First-principles data

Compound  Symmetry  Case  Functional  Remark  Result  lab value
Hf2TiMnAl3  P6mm  -  LDA  -  density of states N(E) averaged over approximately EF ± 0.4 eV 0.823 states/eV per atom; largest local spin magnetic moment μ_spin 0.012 μ_B  -
ordered Hf0.5Zr1.5Sb  P1  -  optPBE-vdW  -  density of states N(E) averaged over approximately EF ± 0.4 eV 0.717 states/eV per atom; energy of mixing ΔE_mix (reference states: Zr2Sb and Hf2Sb, both in space group I4/mmm) 0.117 meV per atom  -
CuSiO3  Pmma  +1.5% uniaxial strain along [010]  r2SCAN+rVV10  not the ground state  largest local spin magnetic moment μ_spin 0.697 μ_B  -
K4AuCl3  Pm-3m  -  MACE-MPA-0 (machine-learned potential)  -  polycrystalline longitudinal sound velocity 3.227 km/s; speed of sound (shear waves, polycrystal) 1.717 km/s; Debye characteristic temperature from elastic data 175.6 K  -
HfZrAsN  R3m  -  r2SCAN  -  lattice parameter a 3.427 Å; lattice parameter c 18.39 Å; mass density 9.549 g/cm3; mean nearest-neighbor separation 2.399 Å; average distance between N and its 6 nearest neighbours 2.325 Å  -
ordered Mg0.5Zn0.5  Cmmm  -  r2SCAN  -  total EPC strength λ 0.462; average distance an electron travels between collisions at 300 K 13.23 nm  -
SrZnO2  R-3m  +1.2% biaxial strain in the (0001) plane  HSE06  -  lattice parameter a 3.874 Å; lattice parameter c 17.91 Å; mass density 3.960 g/cm3; mean nearest-neighbor separation 1.954 Å; minimum first-shell distance around Zn 1.754 Å; largest Zn–ligand distance in the first coordination shell 1.754 Å  -
WC-type MoC  -  -  HSE03  -  frequency of the lowest Γ-point optical mode (negative values denote imaginary frequencies) 536.5 1/cm  -
Cd3SnTe4  R-3m  on the lattice of Pb3SnTe4  PBEsol  -  frequency of the lowest Γ-point optical mode (negative values denote imaginary frequencies) -40.94 1/cm  -
Zn4RhNi  I4/mmm  -  HSE12s  -  density of states N(E) averaged over approximately EF ± 0.2 eV 0.330 states/eV per atom  -
WZ AlAs  -  at 3 GPa  LDA  -  average volume per atom 22 Å^3/atom  AlAs (F-43m) at ambient pressure: volume 22.67 Å³/atom (diffraction)
Ta2Si  P-3m1  -1% biaxial strain in the (10-10) plane  HISS  without LO-TO splitting  maximum zone-center phonon frequency (no LO-TO splitting) 458 1/cm  -
Y3AlO  Pm-3m  -  HSE06  -  average volume per atom 21 Å^3/atom  -
Be2CdZn2Se5  R3m  -  PBEsol  -  hole effective mass (harmonic mean over directions) 0.422 m₀  -
FePdCu2  P4mm  -  PBEsol  -  computed electronic band gap 0.0 eV  -
NiCu2  P-3m1  -  CHGNet 0.3.0 (machine-learned potential)  -  frequency of the lowest Γ-point optical mode (negative values denote imaginary frequencies) 81.13 1/cm  -
In2Al5As7  I-4m2  -  PET-OMat-S+D3(BJ) (machine-learned potential)  -  bulk modulus K 67 GPa  -
SnGeSi6  Pmm2  at 4 GPa  HSE06  -  computed direct band gap 0.775 eV  -
PbGe2Si5  P3m1  -  HSE06  -  computed electronic band gap 0.0 eV  -
Mg4PdSn  I422  on the lattice of Mg4PdAl  HSE06  -  frequency of the lowest Γ-point optical mode (negative values denote imaginary frequencies) 87.70 1/cm  -
AgCu2Al  P-6m2  -  mBEEF  -  average volume per atom 14 Å^3/atom  -
SrHgSn  P63mc  -  HSE06  -  frequency of the lowest Γ-point optical mode (negative values denote imaginary frequencies) 47.81 1/cm  -
TiNi5  Cmmm  -  r2SCAN  -  largest Ni–ligand distance in the first coordination shell 2.532 Å  -
Mg2GeO4  Imma  +2% uniaxial strain along [001], other dimensions held  rigid-ion Morse (force field)  -  frequency of the lowest Γ-point optical mode (negative values denote imaginary frequencies) 144.6 1/cm  -